Simulation summary

| Crystal | Symmetry | System | Theory | Remark | Result | lab value |
|---|---|---|---|---|---|---|
| ordered Cd0.75Zn0.25Te0.5Se0.5 | No. 6 | - | DFT-HSE06 | - | computed lowest direct band-gap energy E_dir 1.381 eV | - |
| 1T-platinum(IV) selenide | No. 164 | - | r2SCAN+rVV10 | doubtful: it relaxed to a cell whose proportions differ from the given one's by over 8%; without LO-TO splitting | top zone-centre optical mode 227 cm^-1 | - |
| delta′-niobium(III) nitride | No. 194 | NiAs-type starting geometry | DFT-PBEsol | - | atomic volume 10.7 Å³ per atom | volume 10.55 Å³/atom (diffraction) |
| LiTiAg2 | Fm-3m | - | PET-OMAD-S (machine-learned potential) | - | minimum optical phonon frequency ω_min at the Γ point (imaginary modes negative) 103.5 cm^-1 | - |
| Nb2Se2STe | - | sheet, +2% uniaxial strain in its plane, at right angles to a shortest lattice vector, other dimensions held | DFT-PBEsol | - | average nearest-neighbor distance 2.550 Å; height difference Δz between the highest and lowest atoms 3.440 Å; shortest Nb–X distance (X in the first shell) 2.437 Å; longest Nb–neighbour distance in the first coordination sphere 2.820 Å | - |
| TiSi4C5 | No. 160 | at p = 4 GPa | DFT-r2SCAN | - | me* 1.02 m0 | - |
| ordered In0.5Al0.5P0.5Sb0.5 | No. 160 | - | RPBE+D3 | - | atomic volume 27.6 Å³ per atom | - |
| Li2FeO2 | No. 164 | at the lattice parameters of Li2MnO2 | DFT-PBEsol | - | electronic density of states near the Fermi level (within about 0.2 eV) 0.378 states/eV per atom; spin polarisation of the electronic states near the Fermi level -100 %; largest local spin magnetic moment μ_spin 3.544 μB | - |